Computed values

Within PET-OMat-S (machine-learned potential), TaV2W3C3 (P3m1, No. 156) (remark: without LO-TO splitting) is found to have a top optical phonon of 657 cm⁻¹.
Mg2PbS3 (P-3m1) (+1% biaxial strain in the (0001) plane) was studied in GGA-PBEsol (remark: without LO-TO splitting), where its top optical phonon equals 337 cm⁻¹.
Within SevenNet-l3i5 (machine-learned potential), MgNiP (P63/mmc, No. 194) (remark: without LO-TO splitting) is found to have a top optical phonon of 380 cm⁻¹.
NaCl2 (C2/m, No. 12) was studied in HISS (remark: doubtful: it relaxed to a cell whose proportions differ from the given one's by over 8%; without LO-TO splitting), where its top optical phonon equals 559 cm⁻¹.
CaAg2Ga4 (I4/mmm, No. 139) was studied in HSE (remark: without LO-TO splitting), where its top optical phonon equals 221 cm⁻¹.
Sc2HfCu2 (P-3m1) was studied in PET-MAD-S 1.6 (machine-learned potential) (remark: without LO-TO splitting), where its top optical phonon equals 216 cm⁻¹.
Within PET-OMAD-S+D3(BJ) (machine-learned potential), 3R-GaSe (+1.5% shear, axes [11-20] and [1-100]) (remark: without LO-TO splitting) is found to have a top optical phonon of 307 cm⁻¹. When unstrained GaSe (γ, R3m) is measured, the highest zone-centre phonon is 307.4 cm⁻¹ (single crystal, 298 K, A1 mode, Raman scattering).
RaPbSe2 (R-3m, No. 166) was studied in PET-MAD-S 1.6 (machine-learned potential) (remark: without LO-TO splitting), where its top optical phonon equals 145 cm⁻¹.
Within rVV10, α-Bi2Te3 (remark: without LO-TO splitting) is found to have a top optical phonon of 133 cm⁻¹. As measured, Bi2Te3 (R-3m) has a highest zone-centre phonon of 134 cm⁻¹ (single crystal, 298 K, A1g Raman mode, bulk, Raman spectroscopy).
Within GGA-PBEsol, Al4P3As (P3m1) (remark: without LO-TO splitting) is found to have a top optical phonon of 451 cm⁻¹.
Within GGA-PBEsol, TiMo2TaSi4 (Pmm2, No. 25) ([010] axis strained uniaxially by -1.5%) (remark: without LO-TO splitting) is found to have a top optical phonon of 433 cm⁻¹.
Within PET-OMAD-S (machine-learned potential), ordered Sc0.25Ga0.25Al0.5N (Cmmm, No. 65) ([100] axis strained uniaxially by -1.5%) (remark: without LO-TO splitting) is found to have a top optical phonon of 747 cm⁻¹.
SnZrCl6 (R-3, No. 148) (uniaxial [0001] strain of +1.6%, laterally clamped) was studied in r²SCAN (remark: without LO-TO splitting), where its top optical phonon equals 322 cm⁻¹.
Within r²SCAN, CaC2-type YC2 (remark: without LO-TO splitting) is found to have a top optical phonon of 1679 cm⁻¹.
ordered AgAlS1.5Se0.5 (C2, No. 5) was studied in MACE-MPA-0+D3(BJ) (machine-learned potential) (remark: without LO-TO splitting), where its top optical phonon equals 435 cm⁻¹.
Within r²SCAN, CsMgBr3 (P63/mmc, No. 194) (constrained to the CsMgI3 lattice) (remark: without LO-TO splitting) is found to have a top optical phonon of 272 cm⁻¹.
Within GGA-PBEsol, LaScP2 (R-3m, No. 166) (remark: without LO-TO splitting) is found to have a top optical phonon of 295 cm⁻¹.
K2NiF4-type Ca2SiO4 (I4/mmm) (+1% biaxial strain in the (100) plane) was studied in PBE0 (remark: without LO-TO splitting), where its top optical phonon equals 761 cm⁻¹.
Within PET-OMat-S (machine-learned potential), Hf3SnO8 (P-43m, No. 215) (remark: without LO-TO splitting) is found to have a top optical phonon of 698 cm⁻¹.
Y2Ni2Te (P-6m2, No. 187) (-2% biaxial strain parallel to (0001)) was studied in SevenNet-0 (machine-learned potential) (remark: without LO-TO splitting), where its top optical phonon equals 210 cm⁻¹.
InGa4AlN6 (P3m1, No. 156) was studied in r²SCAN (remark: without LO-TO splitting), where its top optical phonon equals 784 cm⁻¹.
Within optB88-vdW, SnS2 (Pnnm, No. 58) (remark: without LO-TO splitting) is found to have a top optical phonon of 433 cm⁻¹. Measurements on SnS2 (P-3m1) find a highest zone-centre phonon of 339 cm⁻¹ (single crystal, room-temperature far-infrared reflectivity).
Within GGA-PBEsol, Lu2RhNi (P4/mmm, No. 123) (remark: without LO-TO splitting) is found to have a top optical phonon of 151 cm⁻¹.
CaO (F-43m, No. 216) was studied in r²SCAN (remark: without LO-TO splitting), where its top optical phonon equals 384 cm⁻¹. In experiments on CaO (Fm-3m), the highest zone-centre phonon is 311 cm⁻¹.
Within SevenNet-0 (machine-learned potential), BaZn2Sn (R-3m) (remark: without LO-TO splitting) is found to have a top optical phonon of 113 cm⁻¹.
Within PET-OMat-S (machine-learned potential), La2Ag3Al (Cm) (remark: without LO-TO splitting) is found to have a top optical phonon of 236 cm⁻¹.
Within HISS, CaGeN (P4/nmm, No. 129) (uniaxial [001] strain of +3%, laterally clamped) (remark: without LO-TO splitting) is found to have a top optical phonon of 745 cm⁻¹.
Within PET-MAD-S 1.6 (machine-learned potential), ordered Sn0.5Ge0.4Si0.1 (Imm2, No. 44) (+2.25% shear, axes [001] and [100]) (remark: without LO-TO splitting) is found to have a top optical phonon of 337 cm⁻¹.
ordered Mg0.5Cd0.25Zn0.25Se (I-42m, No. 121) was studied in GGA-PBEsol (remark: without LO-TO splitting), where its top optical phonon equals 289 cm⁻¹.
SrPtZn2Ga (Imm2, No. 44) was studied in PET-MAD-S 1.6 (machine-learned potential) (remark: without LO-TO splitting), where its top optical phonon equals 199 cm⁻¹.
Within HSE, AgCu5 (P4/mmm, No. 123) (remark: without LO-TO splitting) is found to have a top optical phonon of 226 cm⁻¹.
ordered Sn0.375Si0.125Ge0.5 (R3m, No. 160) was studied in r²SCAN (remark: without LO-TO splitting), where its top optical phonon equals 367 cm⁻¹.